Formula & Space group & Case & lab value & Theory & Result \\
\hline
titanium tungsten silicide (TiWSi$_4$) & Amm2, orthorhombic & - & - & DFT-PBEsol & lattice constant a 3.874 Å; lattice constant b 3.346 Å; lattice constant c 12.76 Å; density 6.908 g/cm³; mean distance to the nearest neighbour 2.554 Å; shortest distance between two atoms 2.502 Å \\
In4TeSeS2 & P3m1 & - & - & PBE+D3(BJ) & lattice constant a 4.036 Å; lattice constant c 16.49 Å \\
cubic GaP & - & point defect Cd$_{\mathrm{Ga}}$, substituted fraction x = 1/16 & - & DFT-PBEsol & lattice constant a 5.458 Å; mean distance from the doped site to its 4 nearest neighbours 2.485 Å; change in volume per atom 1.174 % \\
bcc Fe & Im$\bar{3}$m, cubic & - & a = 2.87 Å (298 K) & DFT-PBE & lattice constant a 2.830 Å \\
CsCl-type RbI & Pm$\bar{3}$m, cubic & - & RbI (Fm-3m): density 3.577 g/cm³ (single crystal, 240 K) & DFT-PBEsol & lattice constant a 4.352 Å; density 4.278 g/cm³; mean distance to the nearest neighbour 3.769 Å; shortest distance between two atoms 3.769 Å \\
Ge4SeS3 & Cm & Ga substituting for Ge (site 1 of 3), 1 in 16 & - & DFT-PBE & lattice constant a 11.54 Å; lattice constant b 7.588 Å; lattice constant c 4.246 Å; mean distance from the doped site to its 6 nearest neighbours 2.850 Å; change in volume per atom 6.527 % \\
GeSiO$_4$ & Cc, monoclinic & point defect Al$_{\mathrm{Si}}$, with 16.7% aluminum & - & DFT-PBE & lattice constant a 11.70 Å; lattice constant b 8.559 Å; lattice constant c 5.207 Å; mean distance from the doped site to its 4 nearest neighbours 1.751 Å; change in volume per atom 2.540 % \\
Li2AuGa & F-43m & - & a = 6.188 Å (diffraction) & DFT-r2SCAN & lattice constant a 6.163 Å \\
Zn$_3$S$_2$Se & R3m, rhombohedral & - & - & DFT-PBEsol & lattice constant a 3.850 Å; lattice constant c 28.42 Å \\
In2GaAlP4 & R3m & Te substituting for P (next to 1 Ga and 3 In), 25% Te & - & DFT-PBE & lattice constant a 4.088 Å; lattice constant c 43.29 Å; mean distance from the doped site to its 4 nearest neighbours 2.876 Å; change in volume per atom 10.75 % \\
rock-salt SnP & - & point defect Zn$_{\mathrm{Sn}}$, substituted fraction x = 1/16 & - & DFT-PBEsol & lattice constant a 5.483 Å; mean distance from the doped site to its 6 nearest neighbours 2.665 Å; change in volume per atom -1.780 % \\
zinc-blende InP & - & point defect As$_{\mathrm{P}}$, substituted fraction x = 1/16 & - & DFT-PBEsol & lattice constant a 5.891 Å; mean distance from the doped site to its 4 nearest neighbours 2.613 Å; change in volume per atom 0.655 % \\
strontium iron oxide (Sr$_3$Fe$_2$O$_5$) & Immm, orthorhombic & - & a = 3.517, b = 3.954, c = 20.917 Å (synchrotron powder X-ray diffraction, on the paper's own axes) & DFT-PBEsol & lattice constant a 3.547 Å; lattice constant b 3.785 Å; lattice constant c 20.02 Å; density 5.616 g/cm³; mean distance to the nearest neighbour 2.088 Å; shortest distance between two atoms 1.888 Å \\
potassium copper oxide (KCu$_3$O$_2$) & R$\bar{3}$m, rhombohedral & - & - & DFT-PBEsol & lattice constant a 6.128 Å; density 4.446 g/cm³; mean distance to the nearest neighbour 1.947 Å \\
layered hexagonal AlN & P6$_3$/mmc, hexagonal & - & AlN (wurtzite, P63mc): density 3230 kg/m³ (300 K) & DFT-r2SCAN & lattice constant a 3.292 Å; lattice constant c 4.127 Å; density 3.515 g/cm³; mean distance to the nearest neighbour 1.901 Å; shortest distance between two atoms 1.901 Å \\
TaSi$_3$C$_4$ & P3m1, trigonal & point defect Ga$_{\mathrm{Si}}$ (site 2 of 3), substituted fraction x = 1/12 & - & DFT-PBE & lattice constant a 3.187 Å; lattice constant c 10.60 Å; mean distance from the doped site to its 4 nearest neighbours 2.033 Å; change in volume per atom 1.254 % \\